First-principles data

Formula	Symmetry	Functional	Heat of formation [eV per atom]	observed
Y5Si3	I4/mcm	r²SCAN	-0.72	-
monoclinic Hf₂TiO₆	C2/c	r²SCAN+U	-3.65	-
rhombohedral Ca₃Ta₄O₁₃	R3m	HSE	-3.02	-
Ca2Sn3GeP4	R-3m	r²SCAN	-0.56	-
cubic Sc₁₂Co₆Pb	Im3̄	r²SCAN	-0.24	-
Hf2AlC MAX phase	P63/mmc	r²SCAN	-0.77	-
cubic MgIn₃Te₄	Pm3̄m	r²SCAN+rVV10	-0.52	-
Mg3AlSb2P	C2221	r²SCAN+rVV10	-0.43	-
tetragonal CdIn₂SiP₄	I4̄	HSE	-0.28	-
GaB2N3	Cmc21	HSE	-0.76	-
trigonal In₃N₂	P3m1	r²SCAN+rVV10	-0.09	-
triclinic CaMg₁₅Ge₁₆AsN₃₁	P1	r²SCAN	-0.70	-
BaAl2O4	R-3m	r²SCAN	-3.25	BaAl2O4 (P63): formation enthalpy = -2324 kJ/mol (298 K, Kubaschewski's thermochemical tables)
BaCa9Ir20	P-3m1	r²SCAN	-0.48	-
CaGeO3	C2/c	r²SCAN	-2.52	CaGeO3 (P-1): formation enthalpy = -1280 kJ/mol (298 K, thermochemical tables)
Ba16LaBi8In7O48	Fm-3m	r²SCANh	-2.18	-
cubic Sr₂AlVO₆	Fm3̄m	r²SCAN	-3.12	-
Ni3GaSb	P-6m2	r²SCAN	-0.30	-
chalcopyrite zinc silicon diarsenide	-	HSE	-0.27	formation enthalpy = -92.9 kJ/mol
tetragonal Ag₂CuPSe₄	I4̄	HSE	-0.22	-
monoclinic B₃₇N₃₅	Cm	r²SCAN	-1.28	-
trigonal LiSbTe₂	P3̄m1	r²SCAN+rVV10	-0.50	-
triclinic TiNi₁₅Cu₁₄H₁₆	P1	r²SCAN	-0.03	-
hexagonal YPt₂Ga	P6₃/mmc	r²SCAN	-1.14	-
orthorhombic Ca₃MgS₄	Cmmm	r²SCAN	-2.23	-
monoclinic Pd₅PtSnSi₂	Pm	r²SCAN	-0.65	-
rhombohedral zinc orthoperiodate (Zn₅I₂O₁₂)	R3	r²SCAN	-0.98	-
monoclinic KMg₂V₄Si₈O₂₄	P2/m	r²SCAN	-2.89	-
BaPtZn	P4/nmm	r²SCAN	-0.69	-
triclinic Cu₅Sn₄	P1	r²SCAN	0.04	-
rhombohedral Tl₂Ca₂Te₃	R3̄m	r²SCAN+rVV10	-1.22	-
CoHfN2	P3m1	r²SCAN	-0.98	-